CSi3 [P-3m1, trigonal] by DFT-PBEsol → mean atomic volume 14.5 Å^3/atom
Nd2AuZnSi2 [P-6m2, hexagonal], under 4 GPa by PET-OMat-S (machine-learned potential) → mean atomic volume 21.0 Å^3/atom
K2TeBr4I2 [I4/m, tetragonal] by DFT-r2SCAN → mean atomic volume 37.4 Å^3/atom
CaGeF6 [R-3, rhombohedral] by vdW-DF2 → mean atomic volume 14.6 Å^3/atom
V2MoO8 [Cmm2], +1% uniaxial strain along [001] by DFT-PBEsol → mean atomic volume 13.0 Å^3/atom [measured: unstrained V2MoO8 (Cmm2): volume 13.18 Å³/atom (diffraction)]
Ni3Sn [P63/mmc] by vdW-DF3-opt1 → mean atomic volume 12.5 Å^3/atom [measured: volume 12.89 Å³/atom (diffraction)]
AlBAs2 [R3m, rhombohedral], under 10 GPa by DFT-PBEsol → mean atomic volume 16.4 Å^3/atom
Y3Si [Pm-3m, cubic] by DFT-PBEsol → mean atomic volume 24.1 Å^3/atom
ScAgS2 [P-3m1] by DFT (LDA) → mean atomic volume 17.7 Å^3/atom
Al3P2Sb [P3m1], -2.4% uniaxial strain along [11-20] by PET-OMAD-S+D3(BJ) (machine-learned potential) → mean atomic volume 22.2 Å^3/atom
CsCaIrH6 [F-43m, cubic] by r2SCAN+SOC → mean atomic volume 14.4 Å^3/atom
Be2Sn2P3As [C2], -1.2% biaxial strain in the (001) plane by DFT-PBEsol → mean atomic volume 19.8 Å^3/atom
ordered Sn0.5Ge0.25Si0.25 [Fmm2, orthorhombic] by DFT-r2SCAN → mean atomic volume 29.4 Å^3/atom
BaNbNO2 [P4mm, tetragonal] by DFT-PBEsol → mean atomic volume 14.2 Å^3/atom
NiCu3Ag2 [P-3m1, trigonal] by DFT-PBEsol → mean atomic volume 13.1 Å^3/atom
BeMg3Se4 [I-42m, tetragonal] by PET-MAD-S 1.6 (machine-learned potential) → mean atomic volume 23.8 Å^3/atom
YTlGeI6 [P312] by DFT-HSE06 → mean atomic volume 44.9 Å^3/atom
Cd2Sn2As2BiSb [C2, monoclinic], +1.2% [100] uniaxial strain by DFT-PBEsol → mean atomic volume 31.7 Å^3/atom
CsSnS3 [P-1, triclinic] by DFT-r2SCAN → mean atomic volume 32.4 Å^3/atom
TaAlIr3 [Cmcm, orthorhombic] by DFT-PBEsol → mean atomic volume 14.7 Å^3/atom
B2Cl3I3 [P-6] by optPBE-vdW → mean atomic volume 36.2 Å^3/atom
Cu2SnTe3 [Imm2, orthorhombic], under 1.5 GPa by DFT-r2SCAN → mean atomic volume 27.9 Å^3/atom
LaSnO [P4/nmm, tetragonal] by MACE-MPA-0 (machine-learned potential) → mean atomic volume 23.1 Å^3/atom
Nowotny–Juza LiMgAs by DFT-r2SCAN → mean atomic volume 19.5 Å^3/atom
ScCdNi4 [F-43m, cubic] by DFT-PBEsol → mean atomic volume 13.0 Å^3/atom
TaV [P4/mmm, tetragonal], 3/3 superlattice by vdW-DF3-opt2 → mean atomic volume 15.6 Å^3/atom
ZnGa2STe2Se [P1, triclinic] by PBEsol+D3(BJ) → mean atomic volume 25.2 Å^3/atom
Sn4TeSeS6 [R3m, rhombohedral] by B1WC → mean atomic volume 24.5 Å^3/atom
CdSe [P6222] by DFT-r2SCAN → mean atomic volume 25.6 Å^3/atom [measured: CdSe (P63mc): volume 28.05 Å³/atom (diffraction)]
HgIn2SnI4 [C2/m, monoclinic] by DFT-PBEsol → mean atomic volume 35.3 Å^3/atom
ordered InAs0.5P0.5 [P4/mmm, tetragonal] by r2SCAN+D4 → mean atomic volume 21.6 Å^3/atom
Ba3Lu4O9 [R3] by DFT-PBEsol → mean atomic volume 15.9 Å^3/atom [measured: volume 16.24 Å³/atom (diffraction)]